DFT results

[EAM (force field)] L12 Ni₃Fe in Pm3̄m, no. 221 (remark: doubtful: the cell and its end members may not have kept one structure): energy of mixing from Ni and Fe in the Fm-3m structure = -102.6 meV/atom
[HSE06] VPt3 in Pm-3m, Sr substituting for V, 1 in 8: substitution energy = 3.03 eV
[vdW-DF3-opt1] NiAs-type PdTe (112̄0) surface, slab thickness = 10.4 Å: surface energy = 0.75 J/m2
[HSE06] Mo₅VNb₂ in I4/mmm, no. 139: density of states within about 0.4 eV of the Fermi level = 0.467 states/eV per atom
[rVV10] AuSb₂F₁₂ in P1̄, no. 2, neutral missing F atom (site 3 of 6), 30-atom simulation cell, with respect to the elemental phases (remark: doubtful: a missing or small moment may come from starting with too little spin, or none): formation energy = 2.56 eV
[LDA] Mg₄RbP₂As in P4/mmm, no. 123, neutral missing Rb atom, 32-atom simulation cell, with respect to the elemental phases (remark: doubtful: it includes the strain energy of another functional's geometry): formation energy = 3.08 eV
[MS-PBEl] TiTa₂Sr₃O₉ in P3̄m1, no. 164: density of states within about 0.4 eV of the Fermi level = 0.228 states/eV per atom
[r²SCAN+rVV10] TlAsS₂ in P1̄, no. 2: computed band gap = 1.16 eV; vs lab value: TlAsS2 (lorandite, P21/c): band gap 2.25 eV (single crystal, polarized optical spectroscopy)
[HSE06] Mg₁₂CSe₁₁ in R3, no. 146, widely separated impurity pair: computed widest gap near the Fermi level = 1.414 eV, computed gap between filled and empty levels = 0.018 eV, net spin moment of the cell = 4 μB, largest spin moment on one atom = 1.254 μB
[LDA] ScS in P6₃/mmc, no. 194, W on the Sc site, substitution level 1/18: density of states within about 0.4 eV of the Fermi level = 0.600 states/eV per atom
[PBEsol] Pt₄Rh₃Ru₂ (100) surface in C2/m, no. 12, slab thickness = 5.5 Å: surface energy = 3.06 J/m2
[HSE06] NiTiGe₂ (100) surface in P4/nmm, no. 129, slab thickness = 3.7 Å: work function = 4.61 eV
[PBEsol] Cu₂La₃ (101) surface in I4/mmm, no. 139, slab thickness = 3.6 Å: work function = 2.73 eV
[r2SCAN] AgRbO₂ (100) surface in Cmcm, no. 63, slab thickness = 7.0 Å: ionization energy = 4.12 eV
[r2SCAN] L12 Tl₃Yb (111) surface, slab thickness = 5.4 Å (remark: doubtful): work function = 3.73 eV
[N12] filled skutterudite Ru₄LaAs₁₂, Ir on the Ru site, substitution level 1/8 (remark: doubtful: it includes the strain energy of another functional's geometry): substitution energy = -0.74 eV